DFT results

Compound, Space group, Case, expt., Functional, Remark, Result
Cu₂InScO₄, P3̄m1, -, -, rSCAN, -, calculated electronic band gap 0.88 eV
molybdenum(IV) selenide, -, "2D form, -1% biaxial strain in its plane", -, revPBE, -, energy difference ΔE with respect to the unstrained lattice 2.573 meV/atom; mean in-plane 2D stress (positive = tensile) -1.311 N/m
4H-carborundum, P6₃mc, -0.8% uniaxial strain along [0001], "unstrained SiC (3-layer polytype, F-43m): highest zone-centre phonon = 795 cm⁻¹ (Raman)", PET-OMat-S (machine-learned potential), without LO-TO splitting, highest Γ-point phonon frequency 917 cm-1
MgPd₅P, P4/mmm, -, -, DFT (PBE), doubtful: it includes the strain energy of another functional's geometry, formation energy per atom -0.57 eV per atom